Computed values

crystal  space group  theory  average volume per atom [Å³ per atom]  lab value
AgHfNbO5  C2/c  r2SCAN  16  -
cubic Co2Al3Si  Pn-3m  GAM  14  -
rhombohedral LaIn4AgS8  R3m  HSE06  24  -
tetragonal Ti4NiZn  P4/mmm  PBEsol  15  -
rhombohedral Pb7Si3  R3m  optB86b-vdW  34  -
trigonal TiMoS3Se  P3m1  r2SCAN+D3(BJ)  19  -
cubic Ca4Cu  Pm-3m  HSE06  38  -
cubic perovskite CaNbO3  -  r2SCAN-L  13  -
tetragonal cadmium aluminum sulfide  P-42m  HSE03  23  CdAl2S4 (I-4): volume = 22.82 Å³/atom (diffraction)
orthorhombic SrCaI4  Cmmm  PBEsol  44  -
tetragonal FePtNi  I4mm  mBEEF  12  -
zinc-blende SiGe  F-43m  HSE06  21  -
tetragonal LaMo2Ge2C  P4/mmm  vdW-DF3-opt2  17  -
monoclinic Y2Zn3Al  Cm  SG4  20  -
cubic Pt6In2N  Fm-3m  r2SCAN  16  -
TlHIBr  Ima2  TPSS  33  -